When InAl4PSb4 (space group I-4) is calculated with HSE, the calculated direct band gap is 2.012 eV.

When the (010) surface plane of phosphorus pentabromide (space group #57) (thickness t = 8.8 Å) is calculated with MACE-MPA-0 (machine-learned potential), the surface energy per unit area is 0.0 J/m2.

We ran r²SCAN on Mg2AgAlS4 (space group I-42m) and found that its formation energy per atom is -1.3 eV per atom.

When a W dopant on a Nb site in NbRb2SeCl5 (space group #107) (substituted fraction x = 1/4) is calculated with r²SCAN, the total magnetization of the cell is 0.999 μ_B and the largest local magnetic moment (spin contribution) is 0.870 μ_B.

We ran GGA-PBEsol on the (010) surface of Sc7Co2Se2 (space group Imm2) (6.9 Å film) and found that its surface energy per unit area is 1.9 J/m2.

We ran r²SCAN on RbTlAu2I4 (space group I222) and found that its a is 8.437 angstrom, its b lattice parameter is 8.765 angstrom, its c-axis lattice parameter is 8.831 angstrom, its mass density is 6.059 g cm⁻³, its nearest-neighbor distance averaged over all atoms is 2.843 angstrom and its shortest interatomic distance d_min is 2.592 angstrom.

We ran GGA-PBEsol on BaScP (space group P4/nmm) and found that its average volume per atom is 30 Å3/atom.

When the (10-10) surface plane of Cu6TaTi2 (space group #191) (thickness t = 12.6 Å) is calculated with HISS (remark: doubtful: it includes the strain energy of another functional's geometry), the surface energy per unit area is 2.2 J/m2.

When ZrNb2Mo (space group P4/mmm) is calculated with r²SCAN, the electronic density of states near the Fermi level (within about 0.2 eV) is 1.161 states/eV per atom and the average Fermi velocity is 4.332 10⁵ m/s.

We ran HSE on Al3InAs3Sb (space group #6) and found that its calculated largest energy gap near the Fermi level is 1.410 eV and its calculated energy gap between occupied and unoccupied states is 1.410 eV.

We ran r²SCAN+D3(BJ) on Pt2HfSe3Te3 (space group #8) and found that its average spacing between adjacent layers is 6.127 angstrom.

We ran r²SCAN+D3(BJ) on an atomically thin sheet of TaHfTiSe6 (space group #8) (layer count 1) and found that its nearest-neighbor distance averaged over all atoms is 2.583 angstrom, its z_max − z_min of the atomic positions is 3.181 angstrom, its a is 3.598 angstrom and its b lattice parameter is 18.72 angstrom.

We ran GGA-PBEsol on a neutral Hf vacancy in HfZrAl4 (space group F-43m) (24-atom cell, from the pure elements) and found that its defect formation energy is 2.8 eV.

We ran GGA-PBEsol on the (110) surface plane of GaZn2Hf2 (space group #65) (thickness t = 4.0 Å) and found that its WF is 4.1 eV.

We ran GGA-PBEsol on a neutral Co-on-Na antisite defect in CoNa2Se2 (space group #72) (30-atom simulation cell) (remark: not the ground state) and found that its mean radial shift ⟨Δr⟩ of the defect's first neighbours (negative if inward) is -0.083 angstrom and its maximum change in position of a host atom is 0.516 angstrom.

We ran HSE on TaHfSi (space group #129) and found that its calculated energy gap is 0.0 eV.

We ran r²SCAN on a film, in (001) orientation, of yttria (around 13 angstroms thick, outermost yttrium swapped out for scandium) and found that its calculated direct band gap is 3.990 eV.

We ran GGA-PBEsol on a neutral Sr vacancy in SrCaSi (space group F-43m) (24-atom cell) and found that its total magnetization of the cell is 1.917 μ_B and its largest local magnetic moment (spin contribution) is 0.151 μ_B.

We ran HSE on a neutral P vacancy defect (site 6 of 8) in Al5Ga2InP8 (space group #6) (32-atom simulation cell) (remark: doubtful) and found that its calculated largest energy gap near the Fermi level is 0.819 eV, its total magnetization of the cell is 0.500 μ_B and its largest local magnetic moment (spin contribution) is 0.069 μ_B.

When Sr substituting for Rh in WRh3 (space group P63/mmc) (1 in 18) is calculated with HSE, the electronic density of states near the Fermi level (within about 0.4 eV) is 0.512 states/eV per atom.

When Al4Ni2PtIr (space group #107) is calculated with MACE-MPA-0 (machine-learned potential) (remark: without LO-TO splitting), the highest optical phonon frequency at Γ is 329 cm⁻¹.

When Ag3PdNi4 (space group #69) is calculated with EAM (force field), the modulus of rigidity (Hill average) is 37.00 GPa, the isotropic Young's modulus in the Voigt–Reuss–Hill (VRH) scheme is 101.6 GPa, the maximum zone-centre vibrational frequency of the computational cell is 232.5 cm⁻¹, the E_mix (ref. Pd5Ag3 and Ni5Ag3, both Fmmm) is 3.672 meV atom⁻¹, the Poisson's ratio (Voigt–Reuss–Hill average) is 0.373 and the polycrystalline P-wave velocity is 4.331 km/s.

When a (100) film of Fe7Ni3 (about 13 Å thick ({110} on the underlying cubic axes), with Co for the outermost Fe) is calculated with r²SCAN, the WF is 4.3 eV.

We ran revTPSS on Zn2Cd5Se7 (space group #160) (remark: doubtful: it includes the strain energy of another functional's geometry) and found that its formation energy per atom is -0.6 eV per atom.

We ran HSE on NbSrNO2 (space group #46) and found that its calculated largest energy gap near the Fermi level is 2.630 eV and its calculated energy gap between occupied and unoccupied states is 2.630 eV. Measurements on NbSrNO2 (alloy, I4/mcm) find a band gap of 1.9 eV (optical absorption edge).

We ran r²SCAN+rVV10 on a neutral B vacancy defect (site 2 of 5) in LiB6C (space group #38) (relative to the pure elements, supercell of 64 atoms) (remark: doubtful: it includes the strain energy of another functional's geometry) and found that its defect formation energy is 5.4 eV.

We ran BLYP on Zr substituting for Ba in BaNiO3 (space group P63mc) (1 in 6) and found that its total magnetization of the cell is 2.001 μ_B and its largest local magnetic moment (spin contribution) is 0.520 μ_B.

We ran HSE12 on a sheet of ScHfTe4 (space group P2/m) (2 layers) and found that its calculated energy gap is 0.0 eV.

When a Mg dopant on an In site (site 3 of 5) in Ga2In5As2Sb5 (space group #8) (substituted fraction x = 1/15) is calculated with rev-vdW-DF2 (remark: doubtful: it includes the strain energy of another functional's geometry), the substitution energy is 0.0 eV.

When MnBaPF (space group #129) is calculated with r²SCAN+rVV10, the magnetic moment per atom is 1.2 Bohr magnetons per atom.

We ran vdW-DF on a neutral Ga interstitial in Zr2GaN (space group P63/mmc) (32-atom cell) and found that its electronic density of states near the Fermi level (within about 0.4 eV) is 0.383 states/eV per atom.

We ran GGA-PBEsol on a Ra dopant on a Cs site in cesium nitrite (space group #152) (substituted fraction x = 1/9) and found that its total magnetization of the cell is 1 μ_B and its largest local magnetic moment (spin contribution) is 0.054 μ_B.